- Ti2Ru6C [Fm-3m]: MACE-MPA-0 (machine-learned potential) volume 13.5 Å³/atom
- CoNiCu4 [Cm, No. 8]: EAM (force field) volume 11.7 Å³/atom
- CdPbS2 [C2/m]: AM05 volume 22.8 Å³/atom
- TaNb3Pt8 [Immm, No. 71]: DFT-r2SCAN volume 16.2 Å³/atom
- CeCoGeH [P4/nmm, No. 129]: DFT-r2SCAN volume 14.7 Å³/atom [observed: volume = 15.78 Å³/atom (diffraction)]
- Nb6IrAu [Pm-3, No. 200]: r2SCAN+SOC volume 17.4 Å³/atom
- Y4CoNi2Ga [Pmm2, No. 25]: PET-OMat-S (machine-learned potential) volume 21.0 Å³/atom
- TiCrIrZn [F-43m, No. 216]: DFT-r2SCAN volume 14.1 Å³/atom
- KScSe2 [R3m, No. 160]: DFT-HSE06 volume 26.3 Å³/atom
- NaTePO5 [P-1]: DFT-PBEsol volume 13.4 Å³/atom
- MgCdZnSe2S [C2, No. 5]: PET-OMat-S (machine-learned potential) volume 25.4 Å³/atom
- KPrTe4 [P4/nbm, No. 125]: DFT-PBEsol volume 33.9 Å³/atom [observed: volume = 34.89 Å³/atom (diffraction)]